Calculated properties

Crystal	Space group	System	Method	Remark	Result	experiment
tetragonal PTO	-	(001)-plane biaxial strain: +1.6%	PBEsol	-	average volume per atom 13 Å3/atom	unstrained PbTiO3 (P4mm): volume 12.66 Å³/atom (90 K, diffraction)
cubic iron(II) selenide (FeSe)	F-43m	-	rev-vdW-DF2	not the ground state	magnetization M 0.3 μB/atom	-
hexagonal NbMnSi	P-62m	(0001)-plane biaxial strain: -1.5%	PBEsol	-	average volume per atom 13 Å3/atom	unstrained NbMnSi (P-62m): volume 14.07 Å³/atom (diffraction)
tetragonal HfW2CrN2	P4mm	-	LDA	-	density of states within about 0.2 eV of the Fermi energy 0.346 states/eV per atom	-